Simulation summary

crystal & space group & case & measured & theory & remark & ε(0) \\
\hline
rhombohedral RbLi₂BiCl₆ & R3̄ & - & - & r²SCAN & - & 9 \\
Mg2SiGeAs4 & I-4 & - & - & LDA & doubtful & 13 \\
tetragonal CsNaLiTaS₄ & I4̄ & - & - & GGA-PBEsol & - & 8 \\
tetragonal Zr₂N₂O & I4/mmm & - & - & GGA-PBEsol & doubtful: it relaxed to a cell whose proportions differ from the given one's by over 8% & 15 \\
Na2CdSSe & Cm & - & - & GGA-PBEsol & doubtful & 12 \\
Hf3TiRh4Bi4 & P-43m & - & - & AM05 & doubtful & 28 \\
orthorhombic scandium aluminate (ScAlO₃) & Pmc2₁ & - & - & GGA-PBEsol & - & 18 \\
tetragonal MgLa₂SiO₆ & I4/m & biaxial ε∥ = +1.2%, (001) plane & - & r²SCAN & - & 27 \\
tetragonal YSbO₄ & I4₁/amd & - & - & r²SCAN & - & 12 \\
chalcopyrite silver gallium sulfide & - & uniaxial strain ε = +0.75% along [001] & unstrained AgGaS2 (I-42d): static permittivity = 8.41 (average over crystal directions) & GGA-PBEsol & doubtful & 10 \\
orthorhombic Sn₂GeSiO₈ & Imm2 & - & - & GGA-PBEsol & doubtful & 25 \\
cubic BeZn₃S₄ & P4̄3m & - & - & GGA-PBEsol & - & 9 \\
triclinic CdAl₂SeTe₃ & P1 & - & - & r2SCAN+D3(BJ)-ATM & - & 9 \\
SrCO3 & R3m & +2% uniaxial strain along [1-100] & unstrained SrCO3 (strontianite): static permittivity = 8.85 (at 167 kHz) & GGA-PBEsol & - & 9 \\
tetragonal RbLiCl₂ & P4/nmm & uniaxial [001] strain of +2.4%, laterally clamped & - & GGA-PBEsol & - & 8 \\
monoclinic La₃Tl₃S₃TeSe₂ & Cm & - & - & GGA-PBEsol & - & 21 \\